Relaxed structures from a DFT study of interstitial Ag in Si3N4 (P31c)

They can include metastable forms and reference structures, such as a clean host or a free molecule. Learned potentials proposed many of the starting structures, and made any amorphous part.

A periodic cell (AgN48Si36, charge -1), relaxed in r2SCAN with forces of up to 0.13 eV/Å left:
85
Lattice="3.8763 -6.7139 5.6197 -7.7525 0 5.6197 -3.8763 -6.7139 -5.6197" pbc="T T T"
N -3.919 -6.702 -3.989
N -2.797 -8.822 -2.64
N -6.357 -6.679 -2.603
N -2.648 -4.6 -2.599
N -1.698 -11.119 -1.253
N -5.058 -9.322 -1.289
N -8.784 -6.434 -1.286
N -1.028 -6.401 -1.253
N -5.586 -4.397 -1.278
N -1.157 -2.641 -1.279
Si -3.596 -8.402 -1.17
N -3.897 -6.699 -1.165
Si -5.53 -6.127 -1.18
Si -2.566 -5.59 -1.174
Si -1.368 -9.999 0.038
Si -6.166 -9.599 0.003
Si -7.99 -7.256 0.004
Si -0.225 -7.249 0.038
Si -5.223 -3.277 -0.009
Si -2.308 -2.887 -0.011
N -2.619 -8.803 0.194
N -6.342 -6.729 0.211
N -2.671 -4.569 0.205
N -5.372 -9.007 1.438
N -8.898 -6.867 1.443
N -1.204 -10.843 1.549
N -1.039 -6.967 1.548
N -5.024 -4.083 1.525
N -1.707 -2.311 1.523
Si 0.292 -11.727 1.636
Si -10.354 -7.807 1.608
Si -2.552 -7.824 1.636
Si -5.461 -7.277 1.607
N -3.846 -6.688 1.631
Si -3.547 -4.995 1.639
Si -1.659 -0.577 1.639
N -3.92 -11.168 2.521
N -7.754 -4.522 2.518
N 0.038 -4.455 2.519
Si -4.132 -12.857 2.801
Si -2.345 -10.54 2.815
Si -5.317 -10.12 2.806
Si -7.966 -6.252 2.806
Si -0.204 -6.133 2.815
Si -6.186 -3.861 2.801
Si 1.644 -3.772 2.806
Si -9.088 -3.475 2.813
Si -1.318 -3.428 2.799
N -6.47 -11.446 2.977
Ag -7.756 -8.957 2.975
N -2.66 -8.839 3.022
N 1.426 -6.71 3.021
N -6.244 -6.601 2.979
N -2.608 -4.59 3.017
N -6.546 -2.164 3.02
N -1.015 -6.395 4.343
N -5.544 -4.392 4.331
Si -6.437 -12.344 4.449
N -5.032 -9.341 4.367
Si -3.559 -8.417 4.447
Si -5.48 -6.12 4.449
Si 2.242 -6.143 4.446
Si -2.543 -5.582 4.44
Si -7.44 -1.727 4.441
N -3.854 -6.71 4.456
N -0.002 -8.954 5.283
N -3.878 -2.24 5.354
N -7.756 -8.954 5.532
Si -0.226 -7.27 5.61
Si -5.231 -3.294 5.623
Si -6.169 -9.614 5.657
N -6.579 -11.296 5.813
N -2.622 -8.837 5.827
N -6.317 -6.763 5.813
N 1.41 -6.743 5.826
N -2.66 -4.576 5.83
N -6.511 -2.129 5.832
N -1.027 -7.039 7.143
N -5.116 -4.279 7.059
N -5.517 -9.051 7.166
N -3.871 -6.76 7.25
Si -3.573 -5.067 7.226
Si -2.553 -7.864 7.259
Si -5.502 -7.312 7.255
N -3.885 -6.742 10.075
